{"compound": "Be₂Co₄Al₂O₁₁", "space_group": "C2/c, No. 15", "method": "PBEsol", "E_f [eV atom⁻¹]": -1.9}
{"compound": "Sr₂PdPtO₆", "space_group": "P2₁/m, No. 11", "method": "r²SCAN+rVV10", "E_f [eV atom⁻¹]": -1.7}
{"compound": "NiCu2Zn", "space_group": "P4/mmm", "system": "(221) surface, no spin", "method": "r2SCAN", "specific surface energy [J m⁻²]": 1.9}
{"compound": "IrSiTe", "space_group": "P2₁/c, No. 14", "method": "r²SCAN+rVV10", "shear modulus [GPa]": 96, "Young's modulus [GPa]": 237}
{"compound": "TiW₂MnFe₅Al₃(103) surface", "space_group": "I4̄m2, No. 119", "system": "spin polarisation off", "method": "r2SCAN", "remark": "may be polar", "specific surface energy [J m⁻²]": 3.8}
{"compound": "TiOsIrGa", "space_group": "Fmm2, No. 42", "system": "spin polarisation off", "method": "r2SCAN", "calculated lowest direct bandgap [eV]": 0.08}
{"compound": "Sr₁₅LaCr₁₅PaO₆₄", "space_group": "P4̄, No. 81", "method": "r2SCAN", "total magnetic moment per atom [μB/atom]": 0.0}
{"compound": "Mn2Ga2S5", "space_group": "P-3m1", "method": "r2SCAN", "total magnetic moment per atom [μB/atom]": 0.0}
{"compound": "In2Ga3AlAs6", "space_group": "Pmn21", "method": "r²SCAN+rVV10", "E_f [eV atom⁻¹]": -0.4}
{"compound": "Li₂Sn₂Te₃", "space_group": "P3̄m1, No. 164", "method": "DD-RSH-CAM with spin-orbit coupling", "calculated bandgap energy [eV]": 0.9}
{"compound": "Al₂TeO₆", "space_group": "P3̄1m, No. 162", "system": "fluorine interstitial (Fᵢ)", "method": "the study of a defect (r²SCAN, against HSE06's band edges)", "defect formation energy (DFE) with EF at the center of the band gap, under defect-favoring growth conditions [eV]": 5.49, "E_f(F_i) at EF = E_VBM + Eg/2 with μ_F at its elemental value [eV]": 2.47}
{"compound": "CuRu₂I₆", "space_group": "Cm, No. 8", "method": "r2SCAN", "E_f [eV atom⁻¹]": -0.1}
{"compound": "V₃Ni₉Cu₂(171) surface", "space_group": "Cmmm, No. 65", "method": "r2SCAN", "workfunction [eV]": 5.0}
{"compound": "Ba5Nb2O9(O2)", "space_group": "Cmcm", "method": "r2SCAN", "crystallographic density Dx [g cm⁻³]": 5.99, "cohesive energy (E_coh) [eV atom⁻¹]": 5.98}
{"compound": "SrZnF4", "space_group": "I41/a", "measured": "volume = 14.42 Å³/atom (diffraction)", "method": "r2SCAN", "V/N [Å^3/atom]": 14}
{"compound": "Sm₄RhSn₄(031) surface", "space_group": "Pnma, No. 62", "method": "r2SCAN", "remark": "perhaps lowered by a distortion", "specific surface energy [J m⁻²]": 0.9}